{"formula": "TaZr2W2Mo", "sg": "Amm2", "xc": "PET-OMAD-S (machine-learned potential)", "cell volume per atom [Å^3/atom]": 17.5}
{"formula": "geikielite (magnesium titanate)", "sg": "R3̄", "case": "-4.5% uniaxial strain along [0001]", "xc": "MS1", "cell volume per atom [Å^3/atom]": 10.1, "experiment": "unstrained MgTiO3 (R-3): volume = 10.26 Å³/atom (diffraction)"}
{"formula": "InGa4P4Sb", "sg": "R3m", "xc": "PET-MAD-S 1.6 (machine-learned potential)", "cell volume per atom [Å^3/atom]": 22.9}
{"formula": "Ag₅In", "sg": "R32", "xc": "PBEsol", "cell volume per atom [Å^3/atom]": 17.3}
{"formula": "Ag3TlTiS4", "sg": "P-43m", "xc": "PET-OMat-S (machine-learned potential)", "cell volume per atom [Å^3/atom]": 26.4}
{"formula": "Cd₅Se₃Te₂", "sg": "R3m", "case": "+1.5% uniaxial strain along [0001]", "xc": "N12", "cell volume per atom [Å^3/atom]": 31.1}
{"formula": "antiperovskite Ni₃ZnC", "xc": "LDA", "cell volume per atom [Å^3/atom]": 10.0}
{"formula": "InAlPAs", "sg": "P3m1", "xc": "PBEsol", "cell volume per atom [Å^3/atom]": 24.1}
{"formula": "Mn₃MoRu₂", "sg": "P4/mmm", "xc": "TM", "remark": "doubtful", "cell volume per atom [Å^3/atom]": 13.3}
{"formula": "RuGe", "sg": "Pm3̄m", "xc": "PET-OMat-S (machine-learned potential)", "cell volume per atom [Å^3/atom]": 14.0}
{"formula": "MgScRh", "sg": "P6̄2m", "xc": "MACE-MPA-0 (machine-learned potential)", "cell volume per atom [Å^3/atom]": 18.5}
{"formula": "LaY₂NC₂", "sg": "P3̄m1", "case": "-2% biaxial strain in the (0001) plane", "xc": "HSE06", "cell volume per atom [Å^3/atom]": 16.6}
{"formula": "Na₂CsNbO₄", "sg": "I4̄2m", "case": "-1% biaxial strain in the (001) plane", "xc": "PET-OMAD-S (machine-learned potential)", "cell volume per atom [Å^3/atom]": 17.5}
{"formula": "Cu2GaBTe4", "sg": "I-4", "case": "+1% uniaxial strain along [100]", "xc": "rev-vdW-DF2", "cell volume per atom [Å^3/atom]": 25.5}
{"formula": "Ba₂MgS₂Br₂", "sg": "I4/mmm", "xc": "r²SCAN", "cell volume per atom [Å^3/atom]": 29.4}
{"formula": "Sn₈S₃SeTe₄", "sg": "R3̄m", "xc": "PET-OMat-S (machine-learned potential)", "cell volume per atom [Å^3/atom]": 29.1}
{"formula": "Zn₄SSe₂Te", "sg": "C2/m", "xc": "PBEsol", "cell volume per atom [Å^3/atom]": 18.9}
{"formula": "Rh₃AsP", "sg": "I2₁2₁2₁", "case": "+1.6% biaxial strain in the (100) plane", "xc": "BEEF-vdW", "cell volume per atom [Å^3/atom]": 15.3}
{"formula": "ReMo₃Se₈", "sg": "P6̄m2", "xc": "HSE06+D3(BJ)", "cell volume per atom [Å^3/atom]": 18.7}
{"formula": "Y3SeP2", "sg": "Immm", "xc": "PBEsol", "cell volume per atom [Å^3/atom]": 22.3}
{"formula": "LuTaN2O", "sg": "Pmc21", "xc": "MACE-MPA-0 (machine-learned potential)", "cell volume per atom [Å^3/atom]": 12.8}
{"formula": "Li₃PTeSe₃", "sg": "Cm", "case": "-0.75% biaxial strain in the (100) plane", "xc": "PET-MAD-S 1.6+D3(BJ) (machine-learned potential)", "cell volume per atom [Å^3/atom]": 23.4}
{"formula": "In₃P₂N", "sg": "P3m1", "xc": "r2SCAN+rVV10+SOC", "cell volume per atom [Å^3/atom]": 21.9}
{"formula": "In₅PAs₄", "sg": "I4̄m2", "case": "-1.2% biaxial strain in the (001) plane", "xc": "SevenNet-l3i5+D3(BJ) (machine-learned potential)", "cell volume per atom [Å^3/atom]": 27.7}